We ran PBEsol on FeSi-type cobalt monosilicide and found that its shear modulus (Hill average) is 128.3 GPa, its Young's modulus (Hill average) is 327.1 GPa, its elastic constant C11 is 407.4 GPa, its elastic constant C12 is 158.7 GPa and its elastic constant C44 is 131.0 GPa. Experiment gives CoSi (P213) a C11 of 345.3 GPa (single crystal, 300 K), a C12 of 131.3 GPa (single crystal, 300 K) and a C44 of 115.9 GPa (single crystal, 300 K).
When tetragonal Nb₃V₃C₄ (space group P4mm, tetragonal) (external pressure of 2.5 GPa) is calculated with PBEsol, the net moment is 0.11 μB/atom.
We ran LDA on trigonal ordered Nb₀.₅Ta₀.₅N (space group P3̄m1, trigonal) and found that its density of states within about 0.2 eV of the Fermi level is 0.260 states/eV per atom and its mean Fermi velocity is 4.743 10⁵ m/s.
When L10 AuAg (+1% isotropic strain within the (100) plane) is calculated with SevenNet-l3i5 (machine-learned potential), the volume is 18.2 Å³/atom.
We ran GW (G0W0 from PBE) on hexagonal AlBN₂ (space group P6̄m2, hexagonal) and found that its calculated smallest direct gap is 4.087 eV.
We ran LDA on 2H-tungsten diselenide (under biaxial strain of +1.5% in the (0001) plane, other dimensions fixed) and found that its hole mass (harmonic mean over directions) is 0.769 m_e. Experiment gives WSe2 (monolayer, P63/mmc) a hole mass of 0.45 m_e (monolayer, temperature dependence of Shubnikov-de Haas oscillation amplitude).
When Ir7Ge2Si2 (space group P3m1) is calculated with LDA, the volume is 14.7 Å³/atom.
When tetragonal CaPbRu₂O₆ (space group I4̄2m, tetragonal) (in the SrPbRu₂O₆ lattice) is calculated with PBE, the density of states within about 0.2 eV of the Fermi level is 0.567 states/eV per atom, the spin polarisation near the Fermi level is -41.35 % and the largest spin moment on one atom is 1.241 μB.
We ran PET-OMAD-S (machine-learned potential) on 2H-CuInO2 (space group P63/mmc) and found that its lowest optical phonon at the zone centre (negative if imaginary) is 25.70 cm⁻¹.
When cubic rubidium tin bromide (space group Pm3̄m, cubic) (-0.5% isotropic strain within the (111) plane) is calculated with PBE, the hole mass (harmonic mean over directions) is 0.061 m_e, the energy relative to the unstrained cell is 0.096 meV/atom and the mean in-plane stress, positive in tension is -0.097 GPa.
We ran PBEsol on trigonal ordered Si₀.₅Ge₀.₅ (space group P3̄m1, trigonal) and found that its energy of formation is 0.03 eV/atom.
When trigonal TiSnS₃Te (space group P3m1, trigonal) (+1% isotropic strain within the (0001) plane) is calculated with LDA (remark: doubtful), the density of states within about 0.2 eV of the Fermi level is 0.185 states/eV per atom.
We ran LDA on orthorhombic NbZrTi₂Si₄ (space group Pmmm, orthorhombic) (+2.4% uniaxial strain parallel to [001]) and found that its density of states within about 0.2 eV of the Fermi level is 0.521 states/eV per atom.
When hexagonal ruthenium diselenide (space group P6₃/mmc, hexagonal) is calculated with r2SCAN+D3(BJ)-ATM, the volume is 20.5 Å³/atom. Measurements on RuSe2 (Pa-3) find a volume of 17.42 Å³/atom (diffraction).
We ran PBEsol on orthorhombic TaCr₂MoN₄ (space group Pmm2, orthorhombic) and found that its density of states within about 0.2 eV of the Fermi level is 0.479 states/eV per atom.
When MnP-type nickel monosilicide (-0.5% uniaxial strain parallel to [010]) is calculated with SevenNet-0 (machine-learned potential), the volume is 12.2 Å³/atom. Measurements on unstrained NiSi (Pnma) find a volume of 12.10 Å³/atom (diffraction).